DFT results

| Compound | Symmetry | Case | experiment | Method | Remark | Result |
|---|---|---|---|---|---|---|
| hexagonal perovskite Ba3MgSb2O9 | - | - | - | HSEsol | - | computed direct band gap 5.10 eV |
| dipotassium dimolybdate | P-1 | - | - | r2SCAN0 | of the electrons alone, at long wavelengths | n 1.71; birefringence 0.177 |
| AlVTe2O8 | P21/c | on the r2SCAN+rVV10 structure | band gap 2.9 eV (UV-vis diffuse reflectance) | HSE | - | computed bandgap energy 3.93 eV |
| rock-salt TmAs | Fm-3m | - | - | revPBE | 4f levels left out | computed bandgap energy 0.00 eV |
| FeTe2O5Br | P21/c | - | - | revTPSS | - | formation enthalpy -0.99 eV atom⁻¹ |
| B2 thallium monochloride | - | cell and ions relaxed in r2SCAN+rVV10 | band gap 3.2 eV (single crystal, luminescence excitation spectra) | an optimally tuned hybrid with spin-orbit coupling | - | computed bandgap energy 2.85 eV |
| Pr2Te4O11 | C2/c | geometry optimized with r2SCAN | - | an optimally tuned hybrid | 4f levels left out | computed direct band gap 5.46 eV |
| BeAlSiO4(OH) | P21/c | - | bulk modulus 159 GPa (euclase, single crystal, isothermal, pressure derivative assumed 4, static compression) | rev-vdW-DF2 | - | K_0 147 GPa |
| zinc-blende BP | F-43m | - | bulk modulus 173 GPa | SCAN | - | K_0 175 GPa |
| T′-neodymium copper oxide | I4/mmm | - | - | LAK | in its own antiferromagnetic order; 4f moments left out | net spin moment 0.00 μB/atom |
| Zn2In2S5 | R3m | - | - | r2SCANh | - | formation enthalpy -0.81 eV atom⁻¹ |
| K2CrO4 | Pnma | - | - | revPBE+D3 | the highest of several in any direction | LO phonon frequency at Γ 955 1/cm |
| wurtzite-derived zinc silicon nitride | - | - | - | r2SCANh | - | computed bandgap energy 4.72 eV |
| anglesite (plumbous sulfate) | Pnma | - | - | r2SCAN0 | - | computed direct band gap 7.05 eV |
| MgCu2-type cerium dialuminide | - | - | volume 21.74 Å³/atom (diffraction) | r2SCAN0 | - | average volume per atom 22.0 Å³ per atom |
| Sr2Co2O5 | Ima2 | - | - | HSE | - | computed direct band gap 2.71 eV |